Ga₂AlP₃ (I4̄m2)
functional: r2SCAN
V/N: 20.4 Å^3/atom

Ca2Al2O5 (Ima2)
functional: r²SCAN+rVV10
V/N: 11.2 Å^3/atom

Al₃₂PN₃₁ (P4̄3m)
functional: r2SCAN
V/N: 10.7 Å^3/atom

TaMoB (Cmcm)
functional: r2SCAN
V/N: 12.8 Å^3/atom

Fe₄AlGe (C2/m)
functional: r²SCAN+rVV10
V/N: 12.3 Å^3/atom

RuIr₅ (Cmmm)
functional: r2SCAN
V/N: 14.1 Å^3/atom

Cu₃Mn(IO₃)₆ (P1̄)
functional: r2SCAN
V/N: 14.6 Å^3/atom

CdPt₂Se₃ (P3̄m1)
functional: r2SCAN
V/N: 21.2 Å^3/atom

SrRuSi₂ (P2₁/m)
functional: r²SCAN+rVV10
V/N: 19.1 Å^3/atom

alpha-Ba₂ZrF₈
functional: r2SCAN
V/N: 14.7 Å^3/atom

CaZn₁₅Si₈O₄₀ (P1)
functional: r2SCAN
V/N: 13.7 Å^3/atom

SrMg₆In₆ (Immm)
functional: r2SCAN
V/N: 24.5 Å^3/atom

Sc5TiN4 (C2/m)
functional: r2SCAN
V/N: 13.5 Å^3/atom

Cu₂CdGeTeSe₃ (Cm)
functional: r²SCAN+rVV10
V/N: 24.1 Å^3/atom

C₆H₄N₂S₄ (P2₁/c)
functional: r²SCAN+rVV10
V/N: 13.4 Å^3/atom
experimental value: volume 14.06 Å³/atom (291 K, diffraction)

CsCuS₄ (P2₁2₁2₁)
functional: r²SCAN+rVV10
V/N: 25.5 Å^3/atom
experimental value: volume 25.62 Å³/atom (diffraction)